First-principles data

In₂ScN₃ (Imm2) by DSH → theoretical smallest direct gap 2.361 eV
YLiSe₂ (P-3m1) by SCAN → theoretical smallest direct gap 2.641 eV
α-alane (aluminum trihydride) by r²SCAN → volume 8.3 Å³/atom; vs expt.: AlH3 (Pnnm): volume 9.52 Å³/atom (293 K, diffraction)
BiIn₂SbO₈ (Immm) by r²SCAN → volume 12.8 Å³/atom